Computed values

LiWSbO6 (space group Pbcn, #60) by HSE06 → calculated energy gap 4.37 eV
TaV2O6 (space group Pc, #7) by r²SCAN+U → calculated energy gap 0.32 eV
Bi2O(SO4) (space group I41/a, #88) by r²SCAN+rVV10 → calculated energy gap 0.00 eV
germanium disulphide (space group P-42c, #112), start: r²SCAN by GW (G0W0 from r²SCAN) → calculated energy gap 5.05 eV; vs expt.: GeS2 (amorphous): optical gap = 3.2 eV (298 K, approximate)
GaNb4S8 (space group F-43m) by r2SCAN → calculated energy gap 0.00 eV; vs expt.: band gap = 0.13 eV (cubic lacunar spinel, single crystal, 300 K, infrared reflectivity)
Pd2S (space group Pbam) by r²SCAN+rVV10 → calculated energy gap 0.00 eV
CdZnTe2 (space group I-42d, #122) by HSE06 → calculated energy gap 1.81 eV
Cr7Ge (space group P-4m2) by PBEsol → calculated energy gap 0.00 eV
LuB3O6 (space group Pca21, #29) by r2SCAN → calculated energy gap 6.35 eV
niobium oxide phosphate (space group P41212, #92) by HSE06 → calculated energy gap 4.17 eV
PdTa2O7 (space group P21212, #18) by r²SCAN+rVV10 → calculated energy gap 0.45 eV
Mg2Si2(BF4)3F9 (space group P3, #143) by HSE06 → calculated energy gap 9.24 eV
CdAlGeAs3 (space group P21, #4) by r²SCAN+rVV10 → calculated energy gap 0.93 eV
Mg4V3O7 (space group R-3, #148) by r²SCAN+U → calculated energy gap 2.38 eV
Ba2NiAs2 (space group Immm, #71) by r2SCAN → calculated energy gap 0.00 eV
calcium zirconium selenide (space group Cmcm, #63) by r²SCAN+rVV10 → calculated energy gap 0.35 eV
MoTcBr7 (space group P-1, #2) by r²SCAN+rVV10 → calculated energy gap 1.19 eV
NaAg2Cu2Fe5Se10 (space group I-4, #82) by r2SCAN → calculated energy gap 0.60 eV
CdI2-type titanium(IV) telluride by r²SCAN+rVV10 → calculated energy gap 0.00 eV; vs expt.: band gap = 0 eV (metallic, no gap)
Sr2ZnO2(SeO4) (space group P212121, #19) by r2SCAN → calculated energy gap 2.64 eV
Sc2Ir2B (space group Pnma, #62) by r2SCAN → calculated energy gap 0.00 eV
Sr2ZnSiS5 (space group P21/c, #14) by r2SCAN → calculated energy gap 2.99 eV
Ti3CrC (space group P21/m, #11) by r2SCAN → calculated energy gap 0.00 eV
Li3BaHoO4 (space group P-42m, #111) by r2SCAN (remark: 4f levels left out) → calculated energy gap 3.48 eV
K3TiMn2P3S (space group Cm) by HSE06 → calculated energy gap 1.60 eV
Th2PaGa2P2 (space group R-3m, #166) by r2SCAN → calculated energy gap 0.00 eV
TlInSiF6 (space group Fmm2) by HSE06 → calculated energy gap 3.48 eV
Ba4Zn3Fe2Ge3O16 (space group P21, #4) by HSE06 → calculated energy gap 4.40 eV
Ca2Al5F19 (space group P-1, #2) by r2SCAN → calculated energy gap 8.28 eV
Tl2MgTe4 (space group R-3m, #166) by optB86b-vdW → calculated energy gap 0.00 eV
V2Pd5Cu (space group Cmmm, #65) by r2SCAN → calculated energy gap 0.00 eV
Sr2LuMn2FeO9 (space group P21/c, #14) by r²SCAN+U → calculated energy gap 1.30 eV